Relaxed structures from a DFT study of Fe on Be's site in BeO (P63mc)

They can include metastable forms and reference structures, such as a clean host or a free molecule. Learned potentials proposed many of the starting structures, and made any amorphous part.

A periodic cell (Be51FeO52, charge +3, atomic moments summing to 2.9 μB), relaxed in r2SCAN with forces of up to 0.21 eV/Å left:
104
Lattice="6.7271 6.991 0 -2.6908 9.3213 0 4.0363 2.3303 8.741" pbc="T T T"
Be 0.006 6.198 0.013
Be 2.69 6.231 0.009
Be 1.328 8.541 0.011
Be 3.895 8.581 0.05
Be 0.146 10.9 0.049
Be 2.706 10.881 0.004
Be 1.361 13.19 0.009
Be 4.024 13.204 0.004
Be 1.456 3.958 0.052
Be 5.345 6.088 0.052
Be -1.315 8.404 0.059
Be 5.282 10.956 0.053
O 6.727 8.529 1.527
O 4.036 13.211 1.648
O 1.355 3.89 1.655
O 4.034 3.88 1.682
O 0.001 6.211 1.651
O 2.689 6.219 1.651
O 5.371 6.203 1.653
O -1.343 8.529 1.656
O 1.338 8.546 1.655
O 4.016 8.55 1.657
O 0.02 10.876 1.659
O 2.699 10.876 1.652
O 5.371 10.884 1.656
Be 2.675 3.093 2.182
Be 1.343 5.464 2.202
Be 4.013 5.454 2.172
Be 5.294 7.729 2.197
Be 0.017 7.755 2.21
Be 2.664 7.77 2.207
Be -1.265 10.048 2.195
Be 1.371 10.085 2.205
Be 4.027 10.102 2.213
Be 6.72 10.197 2.198
Be 2.721 12.412 2.163
Be 5.383 12.453 2.205
Be 4.037 14.749 2.209
O 2.694 3.11 3.85
O 1.341 5.44 3.834
O 4.034 5.433 3.849
O 0 7.77 3.841
O 2.687 7.764 3.841
O 5.387 7.77 3.805
O 8.068 7.773 3.805
O 1.345 10.096 3.841
O 4.032 10.1 3.84
O 6.726 10.091 3.803
O 2.689 12.43 3.85
O 5.38 12.431 3.837
O 4.037 14.759 3.836
Be 4.041 3.882 4.004
Be 1.327 3.9 4.356
Be 2.668 6.224 4.364
Be 5.401 6.218 4.356
Be 1.342 8.541 4.378
Be 4.029 8.548 4.367
Be 6.725 8.546 4.359
Be 0.004 10.857 4.359
Be 2.688 10.856 4.366
Be 5.371 10.879 4.367
Be 4.055 13.215 4.363
Be 6.723 13.212 4.376
Be 5.385 15.53 4.37
O 2.687 6.217 6.018
O 5.388 6.217 6.01
O 4.039 8.54 6.015
O 6.726 8.548 6.007
O 9.406 8.541 6.015
O 1.343 8.554 6.03
O 2.689 10.873 6.021
O 5.375 10.877 6.014
O 8.056 10.88 6.004
O 4.048 13.211 6.015
O 6.733 13.211 6.025
O 5.378 15.537 6.02
O 4.034 3.87 6.494
Be 4.036 5.55 6.481
Be 2.684 7.79 6.542
Be 5.386 7.786 6.536
Be 8.052 7.753 6.541
Be 9.3 10.045 6.486
Be 1.34 10.094 6.544
Be 4.047 10.083 6.541
Be 6.697 10.098 6.542
Be 2.803 12.374 6.489
Be 5.409 12.426 6.547
Be 8.06 12.438 6.543
Be 4.05 14.763 6.542
Be 6.727 14.763 6.55
O 6.733 5.428 8.22
O 4.036 5.627 8.211
O 8.052 7.749 8.211
O 2.683 7.787 8.206
O 5.386 7.771 8.2
O 9.213 10.028 8.214
O 4.038 10.076 8.203
O 6.685 10.096 8.201
O 2.898 12.348 8.216
O 5.424 12.427 8.209
O 8.084 12.424 8.212
O 6.728 14.762 8.217
O 8.066 17.117 8.216
Fe 4.043 3.86 8.459

A periodic cell (Be51FeO52, charge +3, atomic moments summing to 4.8 μB), relaxed in r2SCAN with forces of up to 0.29 eV/Å left:
104
Lattice="6.7271 6.991 0 -2.6908 9.3213 0 4.0363 2.3303 8.741" pbc="T T T"
Be 1.419 3.97 0.03
Be 5.335 6.11 0.033
Be 0.015 6.208 0.003
Be -1.313 8.437 0.036
Be 1.338 8.534 0.003
Be 3.925 8.564 0.036
Be 0.113 10.882 0.033
Be 2.71 10.876 0
Be 5.318 10.967 0.036
Be 4.027 13.214 0.001
O 0.002 6.213 1.649
O 1.338 8.545 1.649
O 6.726 8.55 1.57
O 2.696 10.874 1.647
O 4.033 13.209 1.648
O 1.356 3.896 1.656
O 4.033 3.877 1.675
O 2.69 6.222 1.65
O 5.372 6.2 1.658
O -1.345 8.526 1.656
O 4.018 8.553 1.658
O 0.012 10.874 1.656
O 5.37 10.892 1.657
Be 2.674 3.097 2.171
Be 1.342 5.459 2.196
Be 4.018 5.454 2.165
Be 5.317 7.736 2.183
Be 0.003 7.761 2.201
Be 2.667 7.772 2.198
Be -1.288 10.056 2.186
Be 1.356 10.093 2.196
Be 4.025 10.108 2.203
Be 6.722 10.178 2.187
Be 2.71 12.418 2.158
Be 5.376 12.453 2.198
Be 4.032 14.754 2.201
O 2.694 3.109 3.848
O 1.348 5.44 3.835
O 4.036 5.432 3.847
O -0.002 7.766 3.838
O 2.69 7.767 3.836
O 5.387 7.772 3.805
O 8.066 7.77 3.808
O 1.343 10.094 3.835
O 4.035 10.1 3.836
O 6.729 10.092 3.809
O 2.688 12.428 3.845
O 5.381 12.431 3.836
O 4.033 14.756 3.837
Be 4.039 3.881 4.019
Be 1.338 3.891 4.365
Be 2.685 6.219 4.373
Be 5.4 6.22 4.366
Be 1.354 8.537 4.381
Be 4.045 8.54 4.373
Be 6.731 8.541 4.365
Be 0.002 10.856 4.365
Be 2.694 10.854 4.372
Be 5.387 10.869 4.373
Be 4.054 13.209 4.373
Be 6.739 13.202 4.381
Be 5.385 15.528 4.371
O 2.688 6.223 6.015
O 5.393 6.22 6.009
O 4.041 8.541 6.013
O 6.732 8.549 6.007
O 9.408 8.536 6.008
O 1.34 8.55 6.02
O 2.688 10.865 6.012
O 5.379 10.874 6.012
O 8.064 10.879 6.007
O 4.043 13.204 6.014
O 6.736 13.206 6.02
O 5.377 15.529 6.013
O 4.035 3.886 6.508
Be 4.039 5.571 6.534
Be 9.304 10.034 6.531
Be 2.797 12.365 6.535
Be 8.054 7.749 6.551
Be 2.675 7.795 6.555
Be 5.391 7.788 6.55
Be 1.331 10.098 6.554
Be 4.038 10.087 6.555
Be 6.705 10.099 6.552
Be 5.4 12.432 6.554
Be 8.068 12.437 6.555
Be 4.042 14.761 6.553
Be 6.718 14.766 6.557
O 6.715 5.42 8.215
O 4.038 5.68 8.21
O 8.047 7.731 8.206
O 2.671 7.806 8.201
O 5.399 7.795 8.198
O 9.203 9.976 8.209
O 4.046 10.07 8.2
O 6.694 10.101 8.199
O 2.9 12.305 8.21
O 5.424 12.424 8.201
O 8.094 12.424 8.21
O 6.723 14.758 8.209
O 8.06 17.106 8.209
Fe 4.029 3.875 8.471
Be 6.726 8.556 8.739
Be 5.379 15.519 8.739

A periodic cell (Be51FeO52, charge -2, atomic moments summing to 2 μB), relaxed in r2SCAN with forces of up to 0.13 eV/Å left:
104
Lattice="6.7271 6.991 0 -2.6908 9.3213 0 4.0363 2.3303 8.741" pbc="T T T"
Be -1.482 8.705 0.036
Fe 0.207 1.434 0.267
O 4.029 3.894 1.639
O 0.007 6.207 1.643
O 2.69 6.227 1.64
O 1.344 8.547 1.644
O 4.018 8.553 1.637
O 2.708 10.886 1.645
O 5.378 10.906 1.641
O 4.021 13.219 1.638
O 1.341 3.899 1.66
O 5.36 6.221 1.673
O -1.319 8.473 1.71
O 0.064 10.89 1.679
O 6.635 8.619 2.07
Be -1.374 10.107 2.062
Be 2.685 3.104 2.176
Be 1.349 5.445 2.164
Be 4.03 5.443 2.17
Be 0.009 7.757 2.183
Be 2.683 7.781 2.163
Be 5.336 7.773 2.241
Be 1.357 10.099 2.171
Be 4.051 10.103 2.163
Be 2.683 12.438 2.164
Be 5.376 12.45 2.159
Be 4.033 14.777 2.182
Be 6.709 10.16 2.253
O 2.679 3.119 3.829
O 4.02 5.439 3.825
O 1.344 5.461 3.818
O 0.009 7.765 3.843
O 2.683 7.783 3.822
O 1.353 10.094 3.816
O 4.047 10.103 3.816
O 2.685 12.437 3.813
O 5.378 12.449 3.811
O 4.025 14.779 3.825
O 5.319 7.752 3.904
O 8.096 7.759 3.868
O 6.716 10.18 3.905
Be 6.727 8.555 4.315
Be 2.69 10.865 4.332
Be 4.043 13.233 4.332
Be 1.339 3.916 4.378
Be 4.019 3.892 4.358
Be 2.681 6.232 4.353
Be 5.367 6.219 4.379
Be 1.341 8.551 4.362
Be 4.021 8.555 4.392
Be -0.009 10.868 4.351
Be 5.368 10.905 4.391
Be 6.724 13.216 4.365
Be 5.385 15.557 4.359
O 2.681 10.85 5.939
O 4.066 13.242 5.938
O 4.031 3.9 5.986
O 2.669 6.242 5.98
O 5.393 6.225 6
O 9.422 8.548 5.984
O 1.336 8.551 6.004
O 4.023 8.558 6.029
O 6.725 8.566 6.009
O 5.353 10.902 6.027
O 8.054 10.914 5.994
O 6.721 13.219 6.011
O 5.385 15.548 6.013
Be 2.722 12.424 6.438
Be 2.667 3.116 6.538
Be 4.029 5.467 6.548
Be 1.34 10.115 6.533
Be 6.714 10.117 6.548
Be 8.07 12.446 6.546
Be 4.038 14.77 6.537
Be 6.719 14.772 6.547
Be 2.682 7.784 6.556
Be 5.385 7.78 6.556
Be 8.074 7.791 6.552
Be 4.01 10.118 6.588
Be 5.366 12.452 6.571
O 2.954 12.307 7.928
O 4.01 5.662 8.092
O 9.208 10.033 8.075
O 6.734 5.458 8.174
O 2.659 7.816 8.195
O 5.397 7.797 8.199
O 8.056 7.757 8.198
O 4.041 10.078 8.208
O 6.683 10.12 8.193
O 5.424 12.45 8.204
O 8.076 12.454 8.19
O 6.724 14.771 8.195
O 8.049 17.087 8.165
Be 5.353 6.19 8.716
Be 4.037 8.567 8.719
Be 6.728 8.561 8.712
Be 9.458 8.633 8.73
Be 5.344 10.891 8.716
Be 8.056 10.877 8.697
Be 3.94 13.223 8.731
Be 6.729 13.215 8.728
Be 9.429 13.238 8.707
Be 5.369 15.55 8.718
Be 8.062 15.572 8.719

A periodic cell (Be51FeO52, charge -2, atomic moments summing to 1.9 μB), relaxed in r2SCAN with forces of up to 0.17 eV/Å left:
104
Lattice="6.7271 6.991 0 -2.6908 9.3213 0 4.0363 2.3303 8.741" pbc="T T T"
Be 1.276 3.816 0.009
Be 5.389 10.831 0.006
Be -0.108 10.873 0.013
Be 2.672 10.872 0.007
Be 1.302 13.199 0.003
Be 4.006 13.224 0.008
Fe 0 1.62 0.399
O 1.342 3.929 1.694
O 4.007 3.881 1.662
O -0.026 6.219 1.663
O 2.667 6.231 1.663
O 5.334 6.205 1.674
O -1.359 8.53 1.673
O 1.311 8.548 1.663
O 3.983 8.551 1.682
O 0.007 10.873 1.694
O 2.674 10.882 1.665
O 5.335 10.92 1.688
O 3.999 13.223 1.665
Be 2.655 3.106 2.2
Be 4.001 5.434 2.189
Be 1.323 5.455 2.193
Be -0.028 7.766 2.192
Be 2.655 7.78 2.191
Be 5.317 7.757 2.244
O 6.687 8.519 2.205
Be -1.353 10.089 2.226
Be 1.331 10.1 2.192
Be 4.023 10.102 2.197
Be 6.7 10.111 2.18
Be 2.662 12.434 2.19
Be 5.349 12.447 2.195
Be 4.005 14.781 2.187
O 3.997 5.429 3.842
O 1.314 5.459 3.842
O 2.649 7.779 3.846
O 1.336 10.093 3.84
O 2.664 12.431 3.838
O 5.349 12.45 3.848
O 4.009 14.773 3.836
O 2.657 3.104 3.853
O 5.28 7.739 3.929
O 8.106 7.73 3.924
O -0.023 7.763 3.853
O 4.018 10.1 3.853
O 6.692 10.172 3.916
Be 6.697 8.553 4.31
Be 1.307 3.905 4.389
Be 3.999 3.881 4.382
Be 2.651 6.227 4.368
Be 5.347 6.214 4.393
Be 1.314 8.546 4.386
Be 3.992 8.544 4.413
Be -0.013 10.863 4.395
Be 2.671 10.867 4.371
Be 5.355 10.894 4.404
Be 4.011 13.224 4.369
Be 6.698 13.21 4.386
Be 5.363 15.533 4.405
O 4.009 3.886 6.007
O 2.638 6.235 5.985
O 5.381 6.216 6.005
O 1.311 8.543 6.032
O 9.404 8.53 6.013
O 6.703 8.555 6.028
O 2.66 10.85 5.99
O 8.035 10.903 6.012
O 4.024 13.222 5.99
O 6.693 13.212 6.032
O 5.359 15.526 6.045
O 3.998 8.546 6.054
O 5.335 10.889 6.05
Be 4.008 5.462 6.527
Be 2.678 12.419 6.535
Be 2.65 3.105 6.556
Be 2.659 7.764 6.588
Be 5.365 7.766 6.577
Be 8.044 7.777 6.566
Be 1.318 10.105 6.565
Be 3.998 10.101 6.589
Be 6.701 10.105 6.572
Be 5.342 12.438 6.588
Be 8.048 12.435 6.564
Be 4.006 14.755 6.568
Be 6.697 14.76 6.577
O 3.998 5.68 8.04
O 9.201 9.989 8.083
O 2.853 12.306 8.057
O 6.707 5.432 8.203
O 8.028 7.735 8.217
O 2.634 7.801 8.226
O 5.375 7.786 8.224
O 4.016 10.069 8.226
O 6.67 10.111 8.22
O 5.385 12.441 8.227
O 8.043 12.441 8.204
O 6.7 14.762 8.223
O 8.036 17.094 8.207
Be 4.013 8.533 8.739
Be 6.699 8.555 8.735
Be 9.386 8.584 8.731
Be 2.653 10.914 8.732
Be 5.345 10.882 8.738
Be 8.093 10.875 8.738

A periodic cell (Be51FeO52, charge -4, atomic moments summing to 2 μB), relaxed in r2SCAN with forces of up to 0.15 eV/Å left:
104
Lattice="6.7271 6.991 0 -2.6908 9.3213 0 4.0363 2.3303 8.741" pbc="T T T"
Fe 0.085 1.494 0.025
Be 1.262 3.633 0.049
Be 5.779 6.578 0.147
Be -1.611 8.855 0.066
Be -0.484 10.987 0.088
O 1.335 3.896 1.727
O 4.016 3.871 1.66
O -0.011 6.185 1.668
O 2.678 6.206 1.662
O 5.354 6.209 1.723
O -1.327 8.469 1.726
O 1.329 8.528 1.66
O 3.995 8.537 1.659
Be -1.504 10.162 1.732
O 0.048 10.88 1.714
O 2.698 10.871 1.668
O 5.363 10.889 1.658
O 4.009 13.207 1.661
Be 2.669 3.074 2.211
Be 1.335 5.434 2.178
Be 4.022 5.423 2.159
Be -0.015 7.757 2.179
Be 2.658 7.76 2.168
O 6.616 8.597 2.219
Be 1.317 10.082 2.164
Be 4.035 10.086 2.177
Be 2.667 12.423 2.173
Be 5.365 12.434 2.176
Be 4.038 14.779 2.208
Be 5.336 7.762 2.266
Be 6.711 10.12 2.261
O 3.999 5.413 3.843
O 1.328 5.453 3.837
O 2.658 7.767 3.833
O 1.332 10.07 3.827
O 4.033 10.078 3.826
O 2.67 12.414 3.826
O 5.36 12.435 3.822
O 4.009 14.766 3.841
O 2.664 3.104 3.868
O -0.011 7.749 3.853
O 5.265 7.713 3.939
O 6.698 10.2 3.937
O 8.076 7.742 4
Be 6.716 8.531 4.242
Be 2.666 10.831 4.338
Be 4.033 13.224 4.338
Be 1.316 3.906 4.398
Be 4.007 3.867 4.379
Be 2.66 6.218 4.361
Be 5.349 6.196 4.4
Be 1.313 8.534 4.375
Be 3.997 8.528 4.423
Be -0.046 10.837 4.38
Be 5.351 10.89 4.416
Be 6.706 13.208 4.383
Be 5.369 15.56 4.387
O 2.653 10.805 5.926
O 4.065 13.233 5.916
O 4.024 3.872 6.013
O 2.644 6.223 5.981
O 5.373 6.19 6.018
O 1.311 8.53 6.018
O 3.99 8.522 6.045
O 6.679 8.55 6.03
O 9.409 8.534 6.021
O 5.328 10.876 6.03
O 8.032 10.9 6.008
O 6.71 13.201 6.013
O 5.372 15.507 6.036
Be 2.762 12.371 6.449
Be 4.006 5.456 6.54
Be 9.358 10.073 6.549
Be 2.656 7.768 6.578
Be 5.37 7.75 6.602
Be 8.033 7.766 6.593
Be 1.316 10.1 6.563
Be 3.995 10.097 6.635
Be 6.679 10.077 6.569
Be 5.34 12.415 6.634
Be 8.042 12.429 6.566
Be 4.033 14.734 6.563
Be 6.695 14.747 6.571
O 3.204 12.143 7.85
O 3.916 5.669 8.073
O 9.12 10.048 8.073
O 6.742 5.414 8.171
O 5.363 7.718 8.229
O 7.956 7.68 8.177
O 2.626 7.798 8.216
O 4.117 9.965 8.202
O 6.675 10.061 8.211
O 5.564 12.35 8.188
O 8.074 12.442 8.207
O 6.717 14.751 8.214
O 8.051 17.056 8.17
Be 4.049 8.516 8.729
Be 6.711 8.487 8.701
Be 5.333 10.861 8.703
Be 7.989 10.858 8.717
Be 6.716 13.189 8.738
Be 9.377 13.24 8.727
Be 5.341 15.536 8.711
Be 8.039 15.576 8.735

A periodic cell (Be51FeO52, charge -2, atomic moments summing to 2 μB), relaxed in r2SCAN with forces of up to 0.13 eV/Å left:
104
Lattice="6.7271 6.991 0 -2.6908 9.3213 0 4.0363 2.3303 8.741" pbc="T T T"
Fe 0.177 1.653 0.049
Be 1.291 3.54 0.088
Be -0.335 10.994 0.095
O -0.001 6.214 1.649
O -1.344 8.547 1.643
O 1.344 8.543 1.644
O 4.033 8.55 1.648
O 5.39 10.884 1.647
O 1.368 3.915 1.723
O 4.042 3.882 1.657
O 2.701 6.224 1.651
O 5.375 6.214 1.653
O 0.04 10.876 1.723
O 2.708 10.878 1.651
O 4.033 13.213 1.651
O 6.684 8.527 1.988
Be 2.695 3.107 2.214
Be 4.037 5.436 2.176
Be 1.351 5.45 2.173
Be -0.001 7.773 2.166
Be 2.691 7.778 2.164
Be 5.359 7.761 2.234
Be -1.353 10.123 2.184
Be 1.36 10.095 2.17
Be 4.055 10.097 2.171
Be 6.745 10.085 2.19
Be 2.694 12.426 2.178
Be 5.389 12.43 2.173
Be 4.037 14.775 2.172
O 4.034 5.43 3.832
O 1.342 5.454 3.831
O 0.001 7.765 3.824
O 2.685 7.778 3.82
O 1.359 10.089 3.828
O 4.05 10.091 3.825
O 2.695 12.427 3.829
O 5.38 12.433 3.824
O 4.04 14.767 3.819
O 2.695 3.11 3.861
O 5.343 7.749 3.89
O 8.098 7.753 3.882
O 6.723 10.132 3.889
Be 2.68 6.226 4.349
Be 2.7 10.858 4.347
Be 1.338 3.898 4.379
Be 4.036 3.882 4.384
Be 5.382 6.212 4.38
Be 1.343 8.545 4.361
Be 4.03 8.539 4.388
Be 6.729 8.549 4.36
Be 0.008 10.865 4.374
Be 5.382 10.881 4.385
Be 4.044 13.214 4.358
Be 6.724 13.207 4.369
Be 5.388 15.539 4.373
O 4.036 3.885 6.023
O 2.658 6.237 5.964
O 5.405 6.213 5.995
O 1.336 8.544 6.008
O 4.027 8.535 6.023
O 6.734 8.548 6.022
O 9.426 8.536 6.008
O 2.689 10.833 5.962
O 5.365 10.874 6.025
O 8.063 10.895 6.011
O 4.055 13.214 5.979
O 6.722 13.212 6.01
O 5.393 15.532 6.01
Be 4.027 5.489 6.519
Be 1.344 10.1 6.547
Be 2.732 12.392 6.51
Be 2.671 3.101 6.569
Be 2.682 7.773 6.558
Be 5.392 7.756 6.599
Be 8.072 7.766 6.557
Be 4.034 10.084 6.565
Be 6.721 10.101 6.565
Be 5.374 12.432 6.603
Be 8.069 12.437 6.555
Be 4.045 14.756 6.558
Be 6.723 14.757 6.558
O 3.949 5.771 8.038
O 2.933 12.188 8.03
O 9.23 9.995 8.136
O 6.793 5.46 8.166
O 8.065 7.737 8.205
O 2.646 7.832 8.203
O 5.408 7.815 8.198
O 4.057 10.037 8.204
O 6.704 10.1 8.206
O 5.458 12.406 8.197
O 8.078 12.445 8.198
O 6.736 14.762 8.206
O 8.06 17.089 8.196
Be 4.076 8.509 8.719
Be 6.71 8.533 8.721
Be 9.392 8.553 8.723
Be 2.725 10.823 8.711
Be 5.374 10.898 8.714
Be 8.058 10.867 8.717
Be 6.713 13.192 8.724
Be 9.391 13.266 8.716
Be 5.379 15.525 8.73
Be 8.056 15.559 8.734

A periodic cell (Be51FeO52, charge -3, atomic moments summing to 1.1 μB), relaxed in r2SCAN with forces of up to 0.27 eV/Å left:
104
Lattice="6.7271 6.991 0 -2.6908 9.3213 0 4.0363 2.3303 8.741" pbc="T T T"
Be 5.558 6.382 0.049
Fe 0.258 1.427 0.086
Be 1.285 3.477 0.096
Be -1.545 8.732 0.059
Be -0.293 10.964 0.074
O 5.378 10.898 1.65
O 1.351 3.881 1.72
O 4.039 3.886 1.656
O 0.012 6.194 1.657
O 2.696 6.212 1.656
O 5.37 6.215 1.702
O -1.313 8.465 1.722
O 1.349 8.532 1.656
O 4.012 8.543 1.651
O 0.092 10.882 1.727
O 2.716 10.876 1.658
O 4.028 13.212 1.652
Be -1.416 10.139 1.877
O 6.604 8.607 1.985
Be 2.698 3.087 2.211
Be 1.352 5.427 2.16
Be 4.036 5.434 2.171
Be 0.011 7.752 2.181
Be 2.684 7.765 2.165
Be 5.348 7.77 2.245
Be 1.361 10.083 2.178
Be 4.055 10.093 2.168
Be 6.713 10.117 2.247
Be 2.689 12.428 2.169
Be 5.387 12.437 2.165
Be 4.047 14.776 2.199
O 1.346 5.449 3.831
O 4.027 5.43 3.838
O 0.011 7.757 3.847
O 2.689 7.769 3.829
O 1.356 10.077 3.83
O 4.053 10.089 3.822
O 2.693 12.425 3.822
O 5.386 12.434 3.817
O 4.032 14.768 3.837
O 2.691 3.112 3.859
O 5.334 7.747 3.907
O 8.079 7.765 3.908
O 6.718 10.149 3.908
Be 2.693 10.845 4.334
Be 4.056 13.224 4.339
Be 1.339 3.9 4.384
Be 4.028 3.883 4.372
Be 2.682 6.22 4.359
Be 5.377 6.212 4.391
Be 1.343 8.537 4.368
Be 4.03 8.54 4.402
Be 6.738 8.538 4.356
Be -0.02 10.853 4.36
Be 5.376 10.887 4.398
Be 6.728 13.209 4.374
Be 5.389 15.568 4.362
O 2.685 10.825 5.93
O 4.079 13.234 5.932
O 4.041 3.888 6
O 2.666 6.231 5.981
O 5.396 6.21 6.01
O 1.339 8.535 6.007
O 4.023 8.538 6.031
O 9.429 8.545 6.006
O 6.726 8.556 6.031
O 5.357 10.884 6.028
O 8.055 10.902 6.005
O 6.727 13.211 6.013
O 5.397 15.539 6.019
Be 2.749 12.398 6.419
Be 4.028 5.468 6.55
Be 1.345 10.099 6.538
Be 2.668 3.107 6.556
Be 2.686 7.773 6.568
Be 5.39 7.761 6.611
Be 8.08 7.78 6.586
Be 4.017 10.098 6.61
Be 6.711 10.1 6.571
Be 5.369 12.436 6.605
Be 8.067 12.438 6.559
Be 4.053 14.761 6.551
Be 6.721 14.761 6.56
O 3.021 12.232 7.884
O 3.952 5.654 8.085
O 9.212 10.06 8.102
O 6.788 5.451 8.16
O 8.064 7.749 8.207
O 2.659 7.804 8.203
O 5.399 7.806 8.203
O 4.07 10.042 8.21
O 6.7 10.102 8.205
O 5.478 12.402 8.199
O 8.075 12.449 8.2
O 6.735 14.758 8.206
O 8.06 17.05 8.158
Be 4.072 8.54 8.718
Be 6.726 8.522 8.709
Be 5.348 10.881 8.712
Be 8.042 10.873 8.714
Be 6.716 13.196 8.731
Be 9.41 13.24 8.719
Be 5.378 15.555 8.72
Be 8.067 15.556 8.726

A periodic cell (Be111FeO112, atomic moments summing to 3.8 μB), relaxed in r2SCAN:
224
Lattice="-1.3454 11.6517 -4.3705 -9.4179 6.991 4.3705 9.4179 -2.3303 8.741" pbc="T T T"
O -1.346 8.548 -2.724
O -2.694 10.876 -2.721
O 0.003 10.876 -2.72
O -4.037 13.202 -2.722
Be -1.346 10.103 -2.187
Be -2.706 12.424 -2.136
O 0 3.38 -0.603
O -1.372 5.496 -0.536
O -2.697 7.786 -0.537
O 0.001 7.785 -0.536
O -4.04 10.1 -0.535
O -1.346 10.106 -0.533
O 1.348 10.101 -0.536
O -5.381 12.425 -0.535
O -2.709 12.418 -0.496
O -6.714 14.744 -0.536
Fe 0 1.57 -0.054
Be -1.37 3.961 -0.003
Be -2.705 6.242 0.001
Be 0 6.239 -0.004
Be -4.039 8.551 -0.003
Be -1.347 8.555 -0.002
Be 1.349 8.552 -0.001
Be -5.381 10.876 -0.001
Be -2.695 10.87 0.013
Be 0.003 10.871 0.013
Be -6.722 13.2 -0.003
Be -4.042 13.204 0.014
Be -1.346 13.205 0.005
Be -8.057 15.509 -0.001
Be -9.369 17.808 -0.006
O -4.032 3.882 1.648
O -4.028 8.547 1.648
O -6.705 8.552 1.628
O -8.057 10.893 1.63
O 2.681 10.877 1.647
O -9.419 13.21 1.65
O -6.72 13.212 1.647
O -5.38 15.538 1.648
O -1.344 3.893 1.655
O 1.344 3.892 1.654
O -5.379 6.211 1.651
O -2.693 6.221 1.654
O 0.001 6.22 1.65
O 2.694 6.219 1.654
O -1.343 8.546 1.65
O 1.346 8.546 1.651
O 4.035 8.545 1.651
O -5.378 10.878 1.651
O -2.691 10.871 1.66
O -0.003 10.87 1.66
O -4.039 13.208 1.659
O -1.346 13.204 1.655
O -8.07 15.533 1.651
O 0 1.568 1.875
Be 1.36 0.773 2.235
Be -2.686 3.106 2.185
Be 0 3.137 2.249
Be 2.687 3.104 2.184
Be -4.032 5.436 2.185
Be -1.346 5.447 2.188
Be 1.347 5.446 2.189
Be 4.032 5.43 2.185
Be -5.364 7.767 2.181
Be -2.686 7.772 2.187
Be 0.001 7.772 2.185
Be 2.689 7.77 2.187
Be -6.724 10.101 2.176
Be -4.035 10.099 2.188
Be -1.347 10.097 2.192
Be 1.341 10.098 2.188
Be 4.019 10.099 2.181
Be -8.064 12.447 2.182
Be -5.381 12.431 2.188
Be -2.691 12.428 2.187
Be 0 12.428 2.187
Be -9.418 14.765 2.184
Be -6.722 14.763 2.185
Be -4.039 14.76 2.189
Be -8.069 17.087 2.185
O -7.857 7.624 3.748
O 6.512 9.955 3.748
O 4.04 0.778 3.835
O -2.684 3.104 3.839
O 2.685 3.101 3.838
O 5.379 3.105 3.835
O -6.692 5.384 3.833
O -4.023 5.431 3.835
O -1.343 5.442 3.839
O 1.344 5.44 3.839
O 4.025 5.42 3.836
O 5.348 7.715 3.832
O -5.328 7.763 3.833
O -2.675 7.768 3.838
O 0.001 7.766 3.837
O 2.68 7.762 3.837
O -6.734 10.096 3.832
O -4.036 10.098 3.838
O -1.349 10.096 3.841
O 1.33 10.096 3.838
O 3.982 10.094 3.833
O -5.381 12.429 3.838
O -2.691 12.427 3.837
O 0 12.427 3.837
O -8.045 12.487 3.834
O -6.718 14.776 3.835
O -4.041 14.758 3.834
O 1.364 0.766 3.874
O 0 3.133 3.882
Be 4.035 -0.774 4.368
Be 2.697 1.551 4.384
Be 5.382 1.554 4.368
Be -4.029 3.879 4.368
Be -1.349 3.893 4.388
Be 1.35 3.892 4.388
Be 4.03 3.875 4.369
Be -5.365 6.203 4.364
Be -2.684 6.215 4.371
Be 0.001 6.216 4.374
Be 2.687 6.21 4.371
Be 5.367 6.188 4.369
Be -6.667 8.523 4.362
Be -4.012 8.544 4.371
Be -1.338 8.544 4.373
Be 1.34 8.543 4.371
Be 4.021 8.534 4.364
Be 6.679 8.487 4.364
Be -5.381 10.874 4.369
Be -2.692 10.875 4.371
Be -0.007 10.874 4.371
Be 2.667 10.873 4.372
Be 5.322 10.853 4.362
Be -8.049 10.952 4.368
Be -6.712 13.232 4.373
Be -4.036 13.202 4.368
Be -1.345 13.202 4.367
Be 1.346 13.203 4.368
Be -5.378 15.544 4.369
Be -2.691 15.525 4.358
O 6.705 -0.768 5.998
O 2.694 1.555 6.029
O 5.378 1.557 6.02
O -1.35 3.89 6.033
O 1.351 3.888 6.033
O 4.036 3.882 6.02
O 6.721 3.892 6.015
O -5.38 6.214 6.017
O -2.689 6.216 6.023
O 0.001 6.215 6.026
O 2.69 6.213 6.023
O 5.378 6.211 6.02
O -6.726 8.54 6.019
O -4.033 8.545 6.021
O -1.342 8.544 6.024
O 1.344 8.543 6.023
O 4.036 8.543 6.016
O -5.386 10.869 6.019
O -2.693 10.87 6.021
O -0.002 10.872 6.021
O 2.688 10.871 6.022
O -4.041 13.193 6.017
O -1.346 13.195 6.019
O 1.351 13.193 6.017
O -2.696 15.509 5.996
Be 6.724 0.78 6.546
Be -1.346 14.75 6.544
Be 4.036 0.777 6.557
Be 0 3.106 6.553
Be 2.695 3.107 6.559
Be 5.38 3.11 6.554
Be 8.063 3.126 6.552
Be -4.035 5.438 6.551
Be -1.344 5.441 6.562
Be 1.345 5.44 6.562
Be 4.036 5.434 6.554
Be 6.724 5.444 6.553
Be -5.377 7.766 6.555
Be -2.69 7.77 6.553
Be 0.001 7.766 6.559
Be 2.692 7.768 6.551
Be 5.378 7.766 6.555
Be -4.038 10.096 6.555
Be -1.346 10.098 6.553
Be 1.343 10.098 6.554
Be 4.033 10.095 6.555
Be -2.693 12.422 6.553
Be 0.001 12.423 6.553
Be 2.696 12.422 6.554
Be -4.045 14.741 6.551
O 4.036 0.776 8.207
O 6.734 0.774 8.203
O 0 3.103 8.198
O 2.695 3.105 8.205
O 5.381 3.11 8.206
O -4.038 5.441 8.199
O -1.344 5.441 8.216
O 1.344 5.44 8.216
O 4.038 5.435 8.201
O -2.693 7.772 8.198
O 0 7.767 8.215
O 2.694 7.77 8.197
O -1.346 10.1 8.202
O 1.345 10.1 8.202
O -2.693 12.422 8.204
O 0.002 12.422 8.205
O -1.345 14.755 8.201
Be 5.381 1.554 8.739
Be 1.346 3.873 8.729
Be 4.036 3.883 8.74
Be -2.699 6.221 8.729
Be 2.7 6.219 8.729
Be 1.353 8.55 8.73
Be -1.352 8.55 8.73
Be -2.693 10.873 8.737
Be -0.001 10.873 8.738
Be -1.346 13.198 8.736
Be 0 6.216 8.755
O 1.351 3.857 10.367
O 0 6.216 10.441
O -1.361 8.562 10.371
Be 2.701 3.089 10.922
Be -1.402 5.403 10.886
Be 1.402 5.402 10.887
Be 0 7.833 10.893
